1. Ta3Nb2C5 (space group R-3m, No. 166): PBEsol formation energy -0.66 eV per atom
2. Ta4NbN5 (space group P-6m2, No. 187): PET-MAD-S 1.6 (machine-learned potential) shear modulus (Hill average) 221.1 GPa, Young's modulus (Hill average) 520.5 GPa, elastic constant C11 547.6 GPa, elastic constant C12 139.9 GPa, elastic constant C13 85.86 GPa, elastic constant C33 707.8 GPa
3. HfTi2Nb2N5 (space group R3m, No. 160), +1% [0001] uniaxial strain: PBE lattice constant a 3.081 Å, lattice constant c 38.50 Å, density 8.343 g/cm³, mean distance to the nearest neighbour 2.184 Å, shortest distance from Nb to its first shell of neighbours 2.209 Å, longest distance from Nb to its first shell of neighbours 2.230 Å
4. Sr2ZrSnO6 (space group I4/m, No. 87), +2.25% (001) biaxial strain, out-of-plane dimension fixed: rigid-ion Morse (force field) energy relative to the unstrained cell 14.15 meV/atom, mean in-plane stress, positive in tension 6.924 GPa
5. HfSn3S7Se (space group P3m1, No. 156): PET-MAD-S 1.6+D3(BJ) (machine-learned potential) formation energy -0.88 eV per atom
6. cubic barium titanate, under +1.8% shear between [110] and [001]: mBJ mean electron effective mass 0.79 electron masses [observed: BaTiO3 (P4mm): electron mass 6.5 m_e (n-type)]
7. Al3P2As (space group Imm2, No. 44), -2.25% [001] uniaxial strain: PBEsol lowest optical phonon at the zone centre (negative if imaginary) 106.1 cm⁻¹, mean electronic relative permittivity 8.721
8. HfSn3O8 (space group P2/m): PBE density 7.277 g/cm³, mean distance to the nearest neighbour 2.089 Å, lattice constant a 4.840 Å, lattice constant b 3.228 Å, lattice constant c 9.676 Å, β of the conventional cell 90.20 °
9. niobium pentoxide (Nb2O5) (space group Pbam, No. 55): LDA computed smallest direct gap 2.584 eV [observed: Nb2O5 (orthorhombic, Pbam): band gap 3.5 eV]
10. Mg2SnGeO6 (space group R3, No. 146), +1% [11-20] uniaxial strain: SevenNet-0 (machine-learned potential) volume 10.9 Å³ per atom
11. indium nitride (InN): PBE volume 16.1 Å³ per atom [observed: volume 15.39 Å³/atom (diffraction)]
12. strontium diazenide (SrN2) (space group I4/mmm, No. 139): PET-MAD-S 1.6 (machine-learned potential) volume 15.2 Å³ per atom